Calculated properties

Q: What does PBEsol give for Ga2PSb [Pmm2]?
A: The theoretical band gap is 0.18 eV.

Q: What does HSE06@PBE give for ZnCdGa4Se8 [C2]?
A: The theoretical band gap is 2.29 eV.

Q: What does GW (G0W0 from PBE) give for antifluorite lithium telluride (under 0.5 GPa)?
A: The theoretical band gap is 3.72 eV.

Q: What does rev-vdW-DF2 give for TaMoS2Te2 [P3m1] (under 3 GPa)?
A: The theoretical band gap is 0.00 eV.

Q: What does LDA give for alpha-zinc phosphide ((100) in-plane biaxial strain of +2%, no out-of-plane cell relaxation)?
A: The theoretical band gap is 0.23 eV.
Measurements on unstrained Zn3P2 (P42/nmc) find a band gap of 1.5 eV.

Task: estimate the LDA result for InGa3P4 [P3m1].
Answer: theoretical band gap 0.65 eV

Task: estimate the RPBE result for NbMoN2 [P63/mmc] ((0001) plane strained biaxially by -3%).
Answer: theoretical band gap 0.00 eV

Q: What does LDA give for In2NAs [R3m] (under uniaxial strain of +1% in the [0001] direction)?
A: The theoretical band gap is 0.00 eV.

Task: estimate the PBE result for NbMoCu3Al3 [Pm] (+4.5% shear strain between [100] and [010]).
Answer: theoretical band gap 0.00 eV

Q: What does mBJ give for PbMgSSe [R3m]?
A: The theoretical band gap is 1.43 eV.

Q: What does PW91 give for marcasite-type ruthenium diantimonide ((001) plane strained biaxially by -2.4%)?
A: The theoretical band gap is 0.00 eV.
Experimentally, unstrained RuSb2 (Pnnm) has a band gap of 0.33 eV (electrical transport).

Task: estimate the r2SCAN result for wurtzite indium(III) antimonide [P63mc] (remark: doubtful: the gap is so narrow that the bands may be crossed or inverted).
Answer: theoretical band gap 0.04 eV
Measurements on InSb (zincblende, F-43m) find a band gap of 0.18 eV (298 K).